crystal & space group & system & expt. & method & volume per atom [A^3/atom] \\
\hline
indium aluminum gallium arsenide In2AlGaAs4 & Pm & +0.75% biaxial strain parallel to (010) & - & PET-OMat-S (machine-learned potential) & 27 \\
Zn3Bi2 intermetallic & Pn-3m & - & - & PW91 & 28 \\
hafnium diselenide (HfSe2) & P6_3mc & - & - & PBE+D3(BJ) & 25 \\
B2PN & P-4m2 & -2.4% biaxial strain in the (001) plane & - & DFT (PBEsol) & 8 \\
AlH3 & R-3c & - & AlH3 (Pnnm): volume = 9.52 Å³/atom (293 K, diffraction) & PET-OMAD-S (machine-learned potential) & 8 \\
GeSi2N4 & Pm & -1% biaxial strain in the (100) plane & - & PET-OMat-S (machine-learned potential) & 11 \\
Cs2AgYCl6 & P4/mmm & - & - & PET-MAD-S 1.6 (machine-learned potential) & 32 \\
β-tin nitride & - & - & - & PET-OMat-S (machine-learned potential) & 17 \\
Nb4CAs3 & P3m1 & - & - & DFT-LDA & 15 \\
indium gallium nitride In2GaN3 & Cm & - & - & GFN1-xTB (tight binding) & 16 \\
rocksalt titanium carbide & Fm-3m & - & volume = 10.13 Å³/atom (diffraction) & DFT (PBEsol) & 10 \\
indium gallium nitride InGaN2 & P4/mmm & under an applied pressure of 5 GPa & - & GFN1-xTB (tight binding) & 12 \\
copper germanium telluride (Cu2GeTe3) & Cc & - & - & PET-OMat-S (machine-learned potential) & 28 \\
Fe7Co intermetallic & Im-3m & - & - & EAM (force field) & 12 \\
titanium nitride bromide (TiNBr) & Cmmm & under an applied pressure of 6 GPa & TiNBr (Pmmn) at ambient pressure: volume = 18.26 Å³/atom (diffraction) & DFT (PBE) & 16 \\
cubic perovskite PbSnO3 & Pm-3m & - & PbSnO3 (Fd-3m): volume = 15.39 Å³/atom (diffraction) & PET-MAD-S 1.6 (machine-learned potential) & 14 \\